Calculated properties

1. CeSi (space group Pnma): r2SCAN meta-GGA magnetisation 0.35 T, spin polarisation at Fermi level 16 % [experiment: saturation moment per atom = 0.875 μB (orthorhombic FeB-type, single crystal)]